Calculated properties

Na₂CuAsS₄ (space group I4̄2m, no. 121) by GGA-PBEsol => formation energy -0.50 eV/atom
ScSbO₄ (space group Cmmm, no. 65) by SCAN (remark: doubtful: it includes the strain energy of another functional's geometry) => formation energy -2.62 eV/atom
LuScO₂S (space group P4mm, no. 99) by WC => formation energy -3.10 eV/atom
Pb3ZrTi2O9 (space group P4mm) by HSE06 => formation energy -2.42 eV/atom
Pd2Ag3 (space group C2/m) by HSE06 => formation energy -0.13 eV/atom
GaZrCN (space group R3m, no. 160) by LDA (remark: doubtful: it includes the strain energy of another functional's geometry) => formation energy -0.48 eV/atom
Ru₂CoAl₄ (space group R3̄m, no. 166) by GGA-PBEsol => formation energy -0.45 eV/atom
VRh₇ (space group Fm3̄m, no. 225) by LDA => formation energy -0.19 eV/atom
Ni₃Ag₂Bi (space group P6̄m2, no. 187) by LDA (remark: doubtful: it includes the strain energy of another functional's geometry) => formation energy 0.24 eV/atom
MoSe₃ (space group Im3̄, no. 204) by r²SCAN => formation energy -0.32 eV/atom
SrLa2HfO6 (space group R-3) by r²SCAN => formation energy -3.58 eV/atom
LaNi₄Al (space group Cmmm, no. 65) by HSE06 => formation energy -0.44 eV/atom; vs lab value: LaNi4Al (alloy, P6/mmm): formation enthalpy = -283.2 kJ/mol (298.15 K, solution calorimetry in HCl)
Na₃InI₆ (space group R3̄, no. 148) by PET-OMAD-S (machine-learned potential) => formation energy -1.05 eV/atom
Y₂In₂Se₅S (space group Cm, no. 8) by r2SCAN+D3(BJ)-ATM => formation energy -1.43 eV/atom
RhPt₂Zn (space group P4/mmm, no. 123) by HSE06 => formation energy -0.37 eV/atom
CaAu₂In (space group P4/mmm, no. 123) by r²SCAN => formation energy -0.57 eV/atom
TlCuHfSe₃ (space group Cmcm, no. 63) by optB88-vdW => formation energy -0.92 eV/atom
RhCuAl₆ (space group Cmmm, no. 65) by HSE06 (remark: doubtful: it includes the strain energy of another functional's geometry) => formation energy -0.36 eV/atom
MgCd₃STe₃ (space group Amm2, no. 38) by GGA-PBEsol => formation energy -0.53 eV/atom
TaTi3CN (space group Cm) by r2SCAN+SOC (remark: doubtful: it includes the strain energy of another functional's geometry) => formation energy -1.02 eV/atom
LaIrRh (space group Imma, no. 74) by MACE-MPA-0 (machine-learned potential) => formation energy -0.72 eV/atom
InMnVBr6 (space group P312) by SevenNet-l3i5 (machine-learned potential) => formation energy -0.92 eV/atom
Ga₄AlP₄Sb (space group Imm2, no. 44) by WC (remark: doubtful: it includes the strain energy of another functional's geometry) => formation energy -0.33 eV/atom
Hf₂V₂CN₂ (space group Imm2, no. 44) by HSE06 => formation energy -1.00 eV/atom